Calculated properties

According to DFT-r2SCAN, the (110) surface of Pb3Hf2O10 in Pca21 has a surface energy of 1.3 J/m2.
At the DFT-r2SCAN level, NaBa3Ge4 in Pmmn shows a crystallographic density Dx of 4.79 g/cm³, an atomization energy per atom of 3.40 eV/atom and a density of states at the Fermi level of 0.395 per eV per atom.
According to DFT-r2SCAN, Eu4Hf13N21 in C2/m has a ΔEf of -1.8 eV/atom.
According to DFT-r2SCAN, Al3SbBr6 in P21 has an average volume per atom of 35 A^3/atom.
According to r2SCAN+rVV10, Cu2CdGeO4 in I-42m has a net spin moment of 0.0 μB/atom.
At the DFT-r2SCAN level, CaTh4(AsO4)6 in P1 shows an electronic part of the relative permittivity at the r²SCAN level of 3.29.
According to DFT-r2SCAN, a (01-18)-oriented ordered La2SiTe0.5S0.5 surface in R-3m has an adsorption energy of intact NH3 (r²SCAN) of -0.86 eV.
According to DFT-r2SCAN, Lu3AlO6 in R-3 has an electronic part of the relative permittivity at the r²SCAN level of 3.72.
According to DFT-r2SCAN, Lu2Y3Ge5 in Cmcm has a bulk elastic modulus of 87 GPa.
According to RPBE, the (110) surface of Ni4GaAl3 in Im-3m (remark: on the NiAl side of (110), next to Ni) has an activation barrier Ea for dissociating gaseous H2 on the surface, calculated with the RPBE functional of 0.49 eV and a DFT-RPBE transition state energy for dissociative chemisorption of H2 of 0.49 eV.
At the DFT-r2SCAN level, the (100) surface of CaMgAl2Si2N6 in Pc (remark: may be polar) shows a surface energy of 2.3 J/m2.
At the DFT-r2SCAN level, BaNbSiN in P4/nmm shows a crystallographic density Dx of 4.85 g/cm³, an energy above the convex hull of competing phases of 314 meV/atom, an atomization energy per atom of 5.15 eV/atom and a density of states at the Fermi level of 0.32 per eV per atom.
At the r2SCAN+rVV10 level, MgNiF6 in R-3 shows an elastic shear modulus of 42 GPa and a modulus of elasticity in tension of 100 GPa.
According to a Pourbaix diagram (r2SCAN, with tabulated energies of ions and oxides), Sn2GeO6 in P42/mnm (pH: 7) has an energy above the Pourbaix hull at pH = 7 and E = 1.23 V of 0.03 eV/atom, a proportion of atoms other than O and H forming aqueous or gaseous species at 1.23 V and pH 7 of 33 % and a V(O-containing solid products)/V(parent) at pH 7, E = 1.23 V of 0.7.
According to DFT-r2SCAN, MgP2 in Pna21 has a crystallographic density Dx of 2.07 g/cm³, an energy above the convex hull of competing phases of 63 meV/atom and an atomization energy per atom of 3.31 eV/atom.
At the DFT-r2SCAN level, Ba2Mo2O4(OH)F7 in P-1 shows a bulk elastic modulus of 44 GPa.
At the HSEsol level, Tl2Ag7Zn16Al7Te32 in Cmm2 (spin polarization neglected) shows a crystallographic density Dx of 5.70 g/cm³.
At the RPBE level, the (0001) surface of NiPd4Pt8Al in R-3m shows a RPBE-calculated hydrogen adsorption energy ΔE_H* of -0.40 eV, a RPBE adsorption energy of OH of 0.84 eV and a RPBE ΔΔE_ads (H − OH) of -1.24 eV.
According to DFT-r2SCAN, CuAlSi2P4 in Pmn21 has a crystallographic density Dx of 3.04 g/cm³, an energy above the convex hull of competing phases of 29 meV/atom and an atomization energy per atom of 4.17 eV/atom.
According to DFT-HSE06, ordered In0.875Al0.125As in P213 has a calculated band-gap energy (incl. SOC) of 0.60 eV.
According to r2SCAN+rVV10, NiAs-type CrSb in P63/mmc has an elastic shear modulus of 51 GPa and a modulus of elasticity in tension of 126 GPa.
At the DFT-r2SCAN level, Ti2Pd5 in C2/c shows a bulk elastic modulus of 174 GPa.
According to DFT-PBEsol, CdSnF4 in C2/c has a calculated Eg^dir of 2.13 eV.
At the DFT-r2SCAN level, a (10-10)-oriented Ba4Zn4Ge19 surface in R3c (remark: may be polar) shows a surface energy of 0.7 J/m2.